DFT results

crystal & symmetry & case & method & result & expt. \\
\hline
MnZnTe$_2$ & R$\bar{3}$m & ε_[0001] = +2.4%, uniaxial & WC & calculated energy band gap 0.00 eV & unstrained MnZnTe2 (alloy, F-43m): optical gap 2.0 eV (UV-vis-NIR absorption edge) \\
SnMoS$_4$ & Cm & ε_[010] = +0.8%, uniaxial & PBE+D3(BJ) & mean atomic volume 19.7 Å3/atom & - \\
InSbSeTe$_2$ & - & isolated sheet, biaxially strained in plane by +1.5% & HSE06@PBE & calculated minimum vertical band gap 1.387 eV & - \\
GaAlNAs & Pmm2 & ε_[100] = -0.75%, uniaxial & LDA & electronic density of states near the Fermi level (within about 0.2 eV) 0.168 states/eV per atom; average Fermi velocity 4.888 10⁵ m/s; strain energy 0.375 meV/atom; uniaxial stress σ (positive in tension) -0.995 GPa & - \\